DFT results

Crystal	Symmetry	Case	Functional	Remark	Result	measured
B2 ZrRu	Pm-3m	-	DFT-PBEsol	-	density of states within about 0.2 eV of the Fermi level 0.307 states/eV per atom; mean Fermi velocity 6.949 10⁵ m/s	-
Fe4Ta2O9	P-3c1	under biaxial strain of -1.5% in the (0001) plane	DFT-PBE	-	density of states within about 0.4 eV of the Fermi level 0.531 states/eV per atom; spin polarisation near the Fermi level -99.62 %; largest spin moment on one atom 3.596 μB; energy relative to the unstrained cell 4.167 meV/atom; mean in-plane stress, positive in tension -3.802 GPa	-
L10 PdZn	-	-	PET-OMat-S (machine-learned potential)	-	formation energy -0.57 eV/atom	-
Li2CdGeSe4	I-42m	-	DFT-PBE	doubtful	hole mass (harmonic mean over directions) 0.449 m_e	-
paraguanajuatite (Bi2Se3)	-	under biaxial strain of -1% in the (0001) plane	PBE+D3(BJ)	-	lattice constant a 4.104 Å; lattice constant c 28.72 Å; density 7.788 g/cm³; mean distance to the nearest neighbour 2.897 Å; shortest distance from Bi to its first shell of neighbours 2.856 Å; longest distance from Bi to its first shell of neighbours 3.061 Å	unstrained Bi2Se3 (rhombohedral tetradymite-type, R-3m): a = 4.136, c = 28.615 Å (hexagonal setting); unstrained Bi2Se3 (tetradymite, R-3m): density 7.51 g/cm³
GeAl2HfO6	P4/mmm	-	WC	-	hole mass (harmonic mean over directions) 2.173 m_e	-
beta-Zr	Im-3m	at 1.5 GPa	rSCAN	-	volume 22.4 Å³/atom	Zr (Im-3m) at ambient pressure: volume 23.72 Å³/atom (diffraction)
In2Ga2Se3Te	P3m1	+0.5% biaxial strain in the (0001) plane	DFT-HSE06	-	theoretical smallest direct gap 0.580 eV	-
HgAl2Te4	I-4	-	DFT (LDA)	-	volume 30.9 Å³/atom	-
Fe3Co2Mn	P4/mmm	under biaxial strain of -3% in the (001) plane	DFT-PBE	-	lattice constant a 2.746 Å; lattice constant c 8.871 Å; density 8.449 g/cm³; mean distance to the nearest neighbour 2.437 Å; shortest distance from Mn to its first shell of neighbours 2.435 Å; longest distance from Mn to its first shell of neighbours 2.435 Å	-
Ga3AlN2P2	Cm	-2.4% uniaxial strain along [010]	DFT-PBEsol	-	density of states within about 0.2 eV of the Fermi level 0.058 states/eV per atom; energy relative to the unstrained cell 5.189 meV/atom; uniaxial stress, positive in tension -4.336 GPa	-
GeSiCSn	P3m1	-	DFT (LDA)	doubtful: it includes the strain energy of another functional's geometry	formation energy 0.52 eV/atom	-
Mo2N	R-3m	-	DFT-r2SCAN	-	formation energy -0.33 eV/atom	Mo2N (phase not stated): formation enthalpy -19.5 kcal/mol (298 K)
CdMg4O5	I-4m2	-	DFT-PBEsol	-	static dielectric constant 6.9	-
Eu8CoGa3	P63mc	-	PBE+U	-	magnetic moment 4.89 μB/atom	-
zinc-blende FeO	F-43m	in the unit cell of ZnO	DFT (LDA)	-	density of states within about 0.2 eV of the Fermi level 0.862 states/eV per atom; mean Fermi velocity 1.714 10⁵ m/s; spin polarisation near the Fermi level -96.24 %; shear modulus (Hill average) 7.05 GPa; Young's modulus (Hill average) 20.85 GPa; elastic constant C11 190.1 GPa	FeO (cubic, Fm-3m): shear modulus 46.8 GPa (single crystal, isotropic average from single-crystal constants, nonstoichiometric wüstite, zero-pressure value of linear fit, GHz ultrasonic interferometry)
InNbO4	I-4m2	-	DFT-PBE	-	volume 14.5 Å³/atom	InNbO4 (P2/c): volume 11.96 Å³/atom (diffraction)
NiAs-type TiSb	-	relaxed from P63/mmc	DFT-PBEsol	-	density of states within about 0.2 eV of the Fermi level 0.904 states/eV per atom; mean Fermi velocity 2.511 10⁵ m/s	-
LaScAl2O6	Imm2	-	DFT (LDA)	-	electron effective mass 1.59 m_e	-
ZrTa3Si4	Pmm2	-	LAK	-	density of states within about 0.2 eV of the Fermi level 0.369 states/eV per atom	-
RuCo	P3m1	-	DFT-r2SCAN	doubtful	volume 12.3 Å³/atom	-
Ti4Cr2AlSn	R-3m	-	DFT-r2SCAN	doubtful: it includes the strain energy of another functional's geometry	formation energy -0.14 eV/atom	-
MoAs	I41md	-	rev-vdW-DF2	without LO-TO splitting	highest zone-center phonon 279 cm-1	-
VZrC2	P4/mmm	in the unit cell of HfZrC2	MACE-MPA-0 (machine-learned potential)	-	shear modulus (Hill average) 101.5 GPa; Young's modulus (Hill average) 234.0 GPa; elastic constant C11 246.5 GPa; elastic constant C12 31.43 GPa; elastic constant C13 46.01 GPa; elastic constant C33 274.0 GPa	-